Computed values

| Formula | Symmetry | Case | Theory | Remark | Result | measured |
|---|---|---|---|---|---|---|
| Ag<sub>2</sub>CuIn<sub>4</sub> | C2/m | - | DFT (PBEsol) | - | calculated band-gap energy 0.00 eV | - |
| AuBiTe | C2/c | - | DFT (r2SCAN) | - | calculated direct gap E<sub>g</sub>,dir 0.670 eV | - |
| Cr<sub>2</sub>FeGaN | P4/mmm | +2.4% biaxial strain in the (001) plane, other dimensions held | rMS-RPBEl | doubtful | magnetic moment 0.64 μ_B/atom | - |
| rhombohedral NaNbO$_6$Sc$_2$ | R3 | - | DFT (PBEsol) | - | directional harmonic mean hole mass ⟨1/m<sub>h</sub>*⟩⁻¹ 2.364 m₀; median optical excitation energy 7.398 eV | - |
| RuAl<sub>3</sub> | P6<sub>3</sub>/mmc | +2% biaxial strain in the (11-20) plane | hybrid DFT (HSE06) | - | N(E) within ~0.2 eV of E<sub>F</sub> 0.204 states/eV per atom | - |
| beta-MoGe<sub>2</sub> | I4/mmm | - | WC | - | mean atomic volume 14.9 Å^3/atom | MoGe2 (Pnma): volume 15.65 Å³/atom (diffraction) |
| CuMnO<sub>2</sub> | P-1 | - | DFT (PBEsol) | - | mean atomic volume 11.2 Å^3/atom | CuMnO2 (C2/m): volume 11.38 Å³/atom (diffraction) |
| C<sub>5</sub>H<sub>8</sub>NO<sub>3</sub>PSe | P2<sub>1</sub>/c | - | r2SCAN+D3(BJ) | doubtful | directional harmonic mean hole mass ⟨1/m<sub>h</sub>*⟩⁻¹ 5.037 m₀ | - |
| cubic BiCs$_2$I$_6$In | Fm-3m | +3% biaxial strain in the (111) plane, other dimensions held | hybrid DFT (HSE06) | - | calculated band-gap energy 1.33 eV | - |
| Hf2CoIr2NiAl2 | P-4m2 | - | DFT (PBEsol) | - | mean atomic volume 14.6 Å^3/atom | - |
| Hf3ZrPd4Ge4 | Cm | -0.5% uniaxial strain along [100] | hybrid DFT (HSE06) | - | N(E) within ~0.4 eV of E<sub>F</sub> 0.202 states/eV per atom | - |
| KAsTi<sub>2</sub>O<sub>6</sub> | Amm2 | at 6 GPa | WC | doubtful | electron band mass 0.95 m₀ | - |